First-principles data

| Formula | Space group | Case | observed | Theory | Remark | Result |
|---|---|---|---|---|---|---|
| Sn4CuCo | P4/mmm, no. 123 | Ni_Cu, 1 in 4 | - | LDA | doubtful: it includes the strain energy of another functional's geometry | substitutional energy -0.77 eV |
| SrPbSe2 | P4/mmm | (110) surface, 12.3 Å film | - | LDA | doubtful: it includes the strain energy of another functional's geometry | surface energy σ 0.30 J m-2 |
| TbCoO3 | Pnma | - | volume = 10.42 Å³/atom (diffraction) | PET-OMat-S (machine-learned potential) | - | cell volume per atom 10.6 Å³ per atom |
| Sc4HfN5 | Immm | (010) surface, 6.7 Å film | - | PBEsol | - | N(E) within ~0.2 eV of E_F 0.170 states/eV per atom |
| InNi4Tm | F-43m, no. 216 | neutral Vac_In, 24-atom cell | - | HSE06 | - | spin polarisation of the electronic states near the Fermi level -17.21 %; largest local magnetic moment (spin contribution) 1.910 μ_B |
| Bi12Sn3S19Cl2 | Cm, no. 8 | close pair | - | r2SCAN+rVV10 | - | shortest Cl···Cl pair distance d_min 3.526 Å |
| Ni2Pd3Fe | P2/m, no. 10 | - | - | PBEsol+DMFT | - | largest screened d-shell local moment in the paramagnetic phase 2.923 μ_B; largest instantaneous d-shell magnetic moment 3.042 μ_B |
| Ta3ZrC4 | Pmmm, no. 47 | Hf_Zr, 1 in 4 | - | mBEEF | doubtful: it includes the strain energy of another functional's geometry | substitutional energy -0.21 eV |
| V8ErB6 | Pm, no. 6 | far pair | - | PBEsol | - | shortest Er···Er pair distance d_min 5.037 Å |
| SnPt3S4Se4 | Cm | - | - | rVV10 | - | unit-cell parameter a 12.21 Å; lattice parameter b 3.750 Å; c-axis length 12.87 Å; crystallographic density D_x 7.126 g/cm³; nearest-neighbor distance averaged over all atoms 2.490 Å; β angle of the conventional unit cell 114.8 deg |
| Ga4AuIr3Sr2 | C222, no. 21 | - | - | r2SCAN | - | unit-cell parameter a 6.083 Å; lattice parameter b 6.122 Å; c-axis length 10.43 Å |
| Pt4S2Se3Te3 | Pm, no. 6 | I_Te (site 2 of 3), 16.7% I | - | r2SCAN+D3(BJ) | - | unit-cell parameter a 5.275 Å; lattice parameter b 3.811 Å; c-axis length 13.16 Å; ⟨d⟩ from the doped site to its 3 NNs 2.735 Å; relative change in volume per atom 1.842 % |
| GaMn4Ge | Cmcm, no. 63 | - | - | HISS | - | net spin moment 2.70 Bohr magnetons per atom |
| β-Bi2Rh(110) | - | 9.7 Å film | - | HSE06 | doubtful: it includes the strain energy of another functional's geometry | surface energy σ 0.50 J m-2 |
| Ti4Zr | I4/m, no. 87 | - | - | EAM (force field) | - | cell volume per atom 18.8 Å³ per atom |
| Ni2Co2Ru(100) | C2/m, no. 12 | 3.6 Å film | - | HISS | doubtful | electron work function 4.17 eV |
| PdNiMg2O6 | R3, no. 146 | - | - | HSE06 | doubtful | electron band mass 3.73 m_e |
| W3GeSi5 | Fmm2 | - | - | HSE06 | - | N(E) within ~0.4 eV of E_F 0.074 states/eV per atom |
| Co2PtNi8 | C2/m | (001) surface, 16.1 Å film | - | r2SCAN | - | surface energy σ 2.67 J m-2 |
| ZrHfN2 | Pmmn, no. 59 | - | - | PBEsol | - | N(E) within ~0.2 eV of E_F 0.304 states/eV per atom; G_VRH 170.1 GPa; Young's modulus (Voigt–Reuss–Hill average) 424.2 GPa; ν_H 0.247; longitudinal acoustic velocity (polycrystalline average) 6.883 km s⁻¹; isotropic aggregate V_S 3.990 km s⁻¹ |
| Ir4Bi4TeS3 | R3 | - | - | PBEsol | - | harmonic average of the effective mass of holes over crystal directions 0.330 m_e; excess enthalpy over a mechanical mixture of P213 IrBiTe and P213 IrBiS 46.83 meV per atom |
| ZnHg4SeTe4 | P1 | - | - | Stillinger-Weber (force field) | - | cell volume per atom 31.3 Å³ per atom |
| Al4In2As5Sb | P3m1, no. 156 | Ga_Al (site 2 of 4), 1 in 16 | - | HSE06 | doubtful: it includes the strain energy of another functional's geometry | substitutional energy 0.37 eV |
| Mn2TaSi | Fm-3m, no. 225 | Ga_Si, 1 in 8 | - | PBEsol+DMFT | - | largest screened d-shell local moment in the paramagnetic phase 0.474 μ_B; largest instantaneous d-shell magnetic moment 1.876 μ_B |
| Ni3B | P1 | - | - | AM05 | - | N(E) within ~0.4 eV of E_F 0.852 states/eV per atom |
| AlNaSe2(001) | C2/m, no. 12 | 16.9 Å film | - | HISS | - | electron affinity (EA) 3.19 eV |
| AgAuRhY | Pmmm, no. 47 | neutral Ag_Rh, 32-atom cell, from the pure elements | - | r2SCAN+SOC | doubtful: it includes the strain energy of another functional's geometry | formation energy 1.66 eV |
| TiWSiC3(11-20) | P3m1, no. 156 | 4.7 Å film | - | r2SCAN | - | surface energy σ 1.98 J m-2 |
| Fe4CoNi15 | P4/mmm | Mn substituting for Fe (site 2 of 2), 25% Mn | - | HSE06 | - | N(E) within ~0.4 eV of E_F 0.199 states/eV per atom; spin polarisation of the electronic states near the Fermi level 1.45 %; total magnetization of the cell 28.14 μ_B; largest local magnetic moment (spin contribution) 3.962 μ_B |
| SrSeO3 (strontium selenite) | Pnma, no. 62 | (100) face, 6.2 Å film | - | LDA | - | calculated direct band gap 4.574 eV |
| CuPdZrMg | F-43m, no. 216 | - | - | PBEsol | - | cell volume per atom 16.4 Å³ per atom |
| VSb3Se8 | R-3m, no. 166 | freestanding sheet, 2 layers | - | HSE06+D3(BJ) | - | net spin moment 0.17 Bohr magnetons per atom |